cubic Cs$_2$CuF$_6$ (space group No. 225), [111] axis strained uniaxially by -1%
functional: DFT-PBE
density of states within about 0.2 eV of the Fermi level: 0.604 states/eV per atom
spin polarisation near the Fermi level: 99.99 %
largest spin moment on one atom: 0.482 μB
energy relative to the unstrained cell: 0.282 meV/atom
uniaxial stress, positive in tension: -0.163 GPa

TiIrPb (space group P-62m), at 2 GPa
functional: DFT (LDA)
density of states within about 0.2 eV of the Fermi level: 0.908 states/eV per atom

trigonal VSiC$_2$ (space group No. 156)
functional: PET-MAD-S 1.6 (machine-learned potential)
lowest optical phonon at the zone centre (negative if imaginary): 129.4 cm⁻¹

rhombohedral HfPd$_3$ (space group No. 166)
functional: r2SCAN+rVV10
volume: 15.6 Å³/atom
experiment: HfPd3 (P63/mmc): volume = 15.57 Å³/atom (diffraction)

Hf4P2Se3SCl2, sheet
functional: DFT-PBEsol
remark: doubtful
electron affinity: 5.08 eV

TiTa4NbC6 (space group P3m1), +0.8% uniaxial strain along [0001]
functional: DFT-PBEsol
volume: 10.9 Å³/atom

orthorhombic BeBrCl (space group No. 55), -3% strain along [001], no Poisson relaxation
functional: GW (G0W0 from PBE)
computed smallest direct gap: 8.364 eV

rhombohedral PbSi$_6$C$_7$ (space group No. 160)
functional: GFN1-xTB (tight binding)
volume: 12.0 Å³/atom

rhombohedral ordered Cd$_{0.2}$Hg$_{0.8}$Te (space group No. 160)
functional: PET-MAD-S 1.6+D3(BJ) (machine-learned potential)
volume: 34.8 Å³/atom

trigonal CoPt$_2$Ni (space group No. 156), -3% equibiaxial strain in (0001)
functional: DFT-PBEsol
lattice constant a: 2.584 Å
lattice constant c: 8.733 Å
density: 16.70 g/cm³
mean distance to the nearest neighbour: 2.495 Å
shortest distance from Pt to its first shell of neighbours: 2.584 Å
longest distance from Pt to its first shell of neighbours: 2.931 Å

LiSb2NbO6 (space group P4mm)
functional: SevenNet-0+D3(BJ) (machine-learned potential)
remark: without LO-TO splitting
highest zone-center phonon: 728 cm-1

trigonal Al$_3$As$_2$Sb (space group No. 156), [1$\bar{1}$00] axis strained uniaxially by +0.75%
functional: SevenNet-l3i5 (machine-learned potential)
energy relative to the unstrained cell: 0.324 meV/atom
uniaxial stress, positive in tension: 0.542 GPa